Compound; Symmetry; System; Functional; Remark; Result; expt.
yttrium bismuth oxide Y6BiO12; R-3, No. 148; -; HSE06; -; average DOS within approximately ±0.4 eV of the Fermi level 0.469 states/eV per atom; -
intermetallic Ni4Mg3In5; P-43m, No. 215; -; OFR2; -; average DOS within approximately ±0.4 eV of the Fermi level 0.524 states/eV per atom; -
NiCuP2; P-3m1; -; r²SCAN; -; average DOS within approximately ±0.4 eV of the Fermi level 0.315 states/eV per atom; -
palladium aluminum silicide PdAl4Si; I41/amd, No. 141; -; PBEsol; -; average DOS within approximately ±0.4 eV of the Fermi level 0.285 states/eV per atom; -
spinel MgV2O4; -; (001) plane strained biaxially by +1%; r2SCAN+D3(BJ)-ATM; not the ground state; "average DOS within approximately ±0.4 eV of the Fermi level 0.470 states/eV per atom; spin polarization near EF 99.61 %; maximum local spin moment 1.642 μ_B; total energy per atom referenced to zero strain 0.022 meV/atom; mean in-plane stress σ∥ (positive = tensile) -0.209 GPa"; MgV2O4 (Fd-3m): ordered moment = 0.47 μB (for V, the component along c, at a low temperature, by neutron diffraction, on a single crystal)
intermetallic MnCoNi10; C2/m, No. 12; -; r²SCAN; -; "average DOS within approximately ±0.4 eV of the Fermi level 0.902 states/eV per atom; spin polarization near EF -68.41 %; maximum local spin moment 3.596 μ_B"; -
ZnAg3Zr4Bi4; I4mm; on the lattice of Mg3ZnZr4Bi4; r2SCAN+SOC; -; average DOS within approximately ±0.4 eV of the Fermi level 0.747 states/eV per atom; -
intermetallic Ti3Fe2Pd; P4/mmm, No. 123; -; GAM; -; average DOS within approximately ±0.4 eV of the Fermi level 0.831 states/eV per atom; -
yttrium indium gallium phosphide Y6In2GaP3; C2/m, No. 12; -; BLYP; -; average DOS within approximately ±0.4 eV of the Fermi level 0.525 states/eV per atom; -
Fe10SiGe; C2/m; -; PBEsol; -; "average DOS within approximately ±0.4 eV of the Fermi level 0.863 states/eV per atom; spin polarization near EF -1.85 %; G_Hill 91.00 GPa; modulus of elasticity (Hill average) 240.4 GPa; ω_max(Γ) of the simulation cell 348.2 cm⁻¹; maximum local spin moment 2.414 μ_B"; -
intermetallic Zr4Mo4Al3Ga; Amm2, No. 38; (001) plane strained biaxially by +2.4%; PBEsol; -; "average DOS within approximately ±0.4 eV of the Fermi level 0.550 states/eV per atom; mean in-plane stress σ∥ (positive = tensile) 6.801 GPa"; -
barium hafnium phosphide BaHfP2; C2/m, No. 12; -; HSEsol+SOC; -; average DOS within approximately ±0.4 eV of the Fermi level 0.117 states/eV per atom; -
intermetallic V2W; Fmmm, No. 69; -; HSE06; -; average DOS within approximately ±0.4 eV of the Fermi level 0.899 states/eV per atom; -
intermetallic ScRhNiIn; Imm2, No. 44; -; HSE06; -; average DOS within approximately ±0.4 eV of the Fermi level 0.423 states/eV per atom; -
Al1 In3 N1 P1 Sb2; Pm, No. 6; -; PBEsol; -; "average DOS within approximately ±0.4 eV of the Fermi level 0.150 states/eV per atom; G_Hill 25.56 GPa; modulus of elasticity (Hill average) 67.33 GPa; ω_max(Γ) of the simulation cell 638.2 cm⁻¹; ν_VRH 0.317; speed of sound (longitudinal, polycrystalline) 4.136 km s⁻¹"; -
TiV2Mn; Immm; -; r2SCAN+rVV10; -; average DOS within approximately ±0.4 eV of the Fermi level 0.969 states/eV per atom; -
SrCaLa4In2N2; I4/mmm; -; LDA (VWN); -; average DOS within approximately ±0.4 eV of the Fermi level 0.606 states/eV per atom; -
ZrTiCl4F2; I4/mmm; -; PBEsol+SOC; -; "average DOS within approximately ±0.4 eV of the Fermi level 0.475 states/eV per atom; maximum local spin moment 1.314 μ_B; maximum absolute local orbital moment 0.061 μ_B"; -
A15 V3Sn; Pm-3n, No. 223; -; r²SCAN; -; average DOS within approximately ±0.4 eV of the Fermi level 1.275 states/eV per atom; -
rhodium silicide RhSi2; Fm-3m, No. 225; -; r²SCAN; -; "average DOS within approximately ±0.4 eV of the Fermi level 0.299 states/eV per atom; G_Hill 30.08 GPa; modulus of elasticity (Hill average) 85.29 GPa; second-order elastic constant C11 190.6 GPa; second-order elastic constant C12 164.2 GPa; second-order elastic constant C44 51.71 GPa"; -
niobium molybdenum vanadium carbide NbMoV2C2; P4mm, No. 99; -; vdW-DF3-opt1; -; average DOS within approximately ±0.4 eV of the Fermi level 0.609 states/eV per atom; -
SrCa2Ni3Si6; C2/m; -; r²SCAN; -; "average DOS within approximately ±0.4 eV of the Fermi level 0.320 states/eV per atom; ω_max(Γ) of the simulation cell 371.5 cm⁻¹; mixing enthalpy with respect to R-3m SrNiSi2 and R-3m CaNiSi2 5.447 meV/atom"; -
intermetallic InSn; Fddd, No. 70; -; PBEsol+D3(BJ); -; average DOS within approximately ±0.4 eV of the Fermi level 0.500 states/eV per atom; -
As1 Bi3 Sn2 Zn2; C2, No. 5; -; LDA; -; "average DOS within approximately ±0.4 eV of the Fermi level 0.090 states/eV per atom; ω_max(Γ) of the simulation cell 238.4 cm⁻¹"; -